mBEEF run on Bi1 Cs1 K1 La1 Te4 (P2/m) finished: calculated direct gap Eg,dir = 1.815 eV
hybrid DFT (HSE06) run on Au1 Rb1 Se1 (Cmcm), +2% biaxial (001) strain at constant perpendicular cell length finished: calculated direct gap Eg,dir = 2.940 eV
HSE06+D3(BJ) run on C10H6N4O4 (Fmmm), at 1 GPa finished: calculated direct gap Eg,dir = 3.036 eV
B3PW91 run on Br6 Ga1 Y1 (Fm-3m) finished: calculated direct gap Eg,dir = 2.288 eV
GW (G0W0 from r2SCAN) run on Bi1 Cd2 O6 Sc1 (R3) finished: calculated direct gap Eg,dir = 2.692 eV
evGW0@r2SCAN run on As1 B4 Bi1 Sb2 (Amm2), (001)-plane biaxial strain: +1.6% finished: calculated direct gap Eg,dir = 0.847 eV, median energy of optical transitions = 5.149 eV
HSEsol run on Ba2 Bi1 Br1 (R-3m) finished: calculated direct gap Eg,dir = 1.396 eV, Voigt–Reuss–Hill shear modulus = 12.59 GPa, aggregate Young's modulus Y (VRH) = 31.64 GPa, elastic stiffness constant C11 = 44.84 GPa, elastic stiffness constant C12 = 15.93 GPa, elastic stiffness constant C13 = 15.64 GPa
vdW-DF3-opt1 run on Tl2TeCl4I2 (I4/m) finished: calculated direct gap Eg,dir = 2.069 eV
OFR2 run on Ge1 Mg1 O3 (P2_1/m), at 4 GPa finished: calculated direct gap Eg,dir = 3.525 eV [measured: Ge1 Mg1 O3 (Pbca) at ambient pressure: optical gap 5.68 eV (polycrystal, 295 K, diffuse reflectance)]
WC run on InAl2GaAs2Sb2 (Cm) finished: calculated direct gap Eg,dir = 0.384 eV
DFT-PBEsol run on La1 O6 Sr2 Ta1 (R-3) finished: calculated direct gap Eg,dir = 3.902 eV
LC-ωPBE run on C3H7NO2 (P-1), at 2 GPa finished: calculated direct gap Eg,dir = 13.53 eV
optB88-vdW run on C1 O1 Sc2 (R-3m) finished: calculated direct gap Eg,dir = 0.503 eV
DFT (r2SCAN) run on CH2ClI (Pna2_1) finished: calculated direct gap Eg,dir = 3.784 eV
LC-ωPBE run on Ge1 Se1 Sn1 Te1 (P6_3mc) finished: calculated direct gap Eg,dir = 5.042 eV
HSE06+D3(BJ) run on C3H20N4O10 (Fmm2), at 1 GPa finished: calculated direct gap Eg,dir = 6.761 eV
optB86b-vdW run on NaHSe (P21/m), +2.25% shear strain between [001] and [010] finished: calculated direct gap Eg,dir = 2.457 eV
DD-PBE0 run on Sr2NiPtO6 (P-3m1) finished: calculated direct gap Eg,dir = 2.557 eV
hybrid DFT (HSE06) run on Ag2 Ge1 S1 Se2 (Cmc2_1) finished: calculated direct gap Eg,dir = 1.327 eV
DD-RSH-CAM run on B6 N1 P5 (Pmm2), (001)-plane biaxial strain: -3% finished: calculated direct gap Eg,dir = 1.767 eV, median energy of optical transitions = 7.350 eV
hybrid DFT (HSE06) run on Cd2 Mg1 S6 Zn3 (P3m1), +2% biaxial (11-20) strain at constant perpendicular cell length finished: calculated direct gap Eg,dir = 2.409 eV, mh* (harmonic average over directions) = 0.633 m_0, strain energy per atom = 7.577 meV atom⁻¹, mean biaxial stress (tension positive) = 3.073 GPa
TASK run on He (Im-3m), at 2 GPa finished: calculated direct gap Eg,dir = 25.04 eV
HSE06+D3 run on C3H12GaN (R3m), at 4 GPa finished: calculated direct gap Eg,dir = 6.953 eV, mh* (harmonic average over directions) = 1.391 m_0
mBJ run on Al2 In1 Sb3 (Imm2) finished: calculated direct gap Eg,dir = 1.409 eV